Simulation summary

NbRuSi (niobium ruthenium silicide) (space group F-43m) / DFT (r2SCAN) / volume 17 Å³/atom
TiSiC2 (space group P3m1), ε_[0001] = +1%, uniaxial / DFT-PBEsol / lowest optical phonon at the zone centre (negative if imaginary) 196.7 cm⁻¹ / mean lattice thermal conductivity at 300 K 88.37 W/(m K) / lattice thermal conductivity across the c axis at 300 K 103.2 W/(m K) / lattice thermal conductivity along the c axis at 300 K 58.72 W/(m K) / mean lattice thermal conductivity at 300 K with a single isotope of each element 94.87 W/(m K)
NiCuAl intermetallic (space group I4mm) / PET-OMat-S (machine-learned potential) / bulk modulus 149 GPa
zincblende AlAs / DFT-PBEsol / calculated band gap 1.3 eV [observed: band gap 2.16 eV]